Formula  Symmetry  Case  Method  Remark  Result  experiment
Ti2GaN  R-3m  at 20 GPa  DFT (PBEsol)  -  theoretical bandgap energy 0.00 eV  -
Pd<sub>2</sub>LaSr  #123  -  GAM  without LO-TO splitting  highest phonon wavenumber at q = 0 (without LO–TO splitting) 135 cm-1  -
beta-gallium oxide  #12  -  r2SCAN meta-GGA  -  G<sub>Hill</sub> 76.27 GPa; aggregate Young's modulus Y (VRH) 201.0 GPa; Poisson's ratio (Voigt–Reuss–Hill average) 0.318; speed of sound (longitudinal, polycrystalline) 6.973 km s⁻¹; S-wave velocity of the polycrystalline material 3.603 km s⁻¹  shear modulus 79.9 GPa (single crystal, resonant ultrasound spectroscopy), Young's modulus 261 GPa (β, single crystal, nanomechanical resonators), Poisson's ratio 0.31 (single crystal, resonant ultrasound spectroscopy)
strontium carbonate  #160  ε_[1-100] = +1%, uniaxial  MACE-MPA-0 (machine-learned potential)  -  E<sub>strained</sub> − E<sub>unstrained</sub> 0.428 meV atom⁻¹; uniaxial stress (tension positive) 1.005 GPa  -
NiAs-type CuSn  -  (0001) biaxial strain, ε = +2%  HSE06 hybrid DFT  -  theoretical bandgap energy 0.00 eV  -
Sb<sub>2</sub>O<sub>2</sub>S  #58  -  MACE-MPA-0 (machine-learned potential)  -  average volume per atom 17.7 Å³ per atom  -
Mo<sub>2</sub>W  #123  -  HSE06 hybrid DFT  -  theoretical bandgap energy 0.00 eV  -
LuSbSe  #139  using the ScSbSe cell parameters  SevenNet-0 (machine-learned potential)  without LO-TO splitting  highest phonon wavenumber at q = 0 (without LO–TO splitting) 160 cm-1  -
Ga3SnCN3  Pm  -  r²SCAN+D3(BJ)-ATM  doubtful  relative permittivity ε<sub>r</sub> (electronic contribution, averaged over directions) 6.471; static refractive index n(0) averaged over directions 2.544  -
Cd<sub>2</sub>SPo  #122  -  r2SCAN meta-GGA  -  average volume per atom 31.2 Å³ per atom  -
BiHgOTe  #67  at 1.5 GPa  HSE06 hybrid DFT  without LO-TO splitting  highest phonon wavenumber at q = 0 (without LO–TO splitting) 359 cm-1  -
CoNiCu  I4mm  -  PBEsol+DMFT  -  long-time d-shell moment in the paramagnet (maximum over sites) 1.154 μ_B; largest instantaneous d-shell magnetic moment 1.694 μ_B; QP mass enhancement 2.793  -
In<sub>3</sub>As<sub>2</sub>Sb  #44  -  PET-MAD-S 1.6 (machine-learned potential)  -  average κ<sub>L</sub> at 300 K 11.94 W m-1 K-1; κ<sub>l</sub>,avg (300 K, no isotope scattering) 11.97 W m-1 K-1  -
Sc<sub>4</sub>S<sub>3</sub>O<sub>4</sub>  #38  -  SevenNet-0+D3(BJ) (machine-learned potential)  -  ΔE<sub>f</sub> -2.89 eV per atom  -
YRb<sub>2</sub>SbTe<sub>4</sub>  #10  -  r2SCAN meta-GGA  -  ΔE<sub>f</sub> -1.14 eV per atom  -
Mg3Ir2PtIn3  P-62m  -  HSE06 hybrid DFT  -  theoretical bandgap energy 0.00 eV  -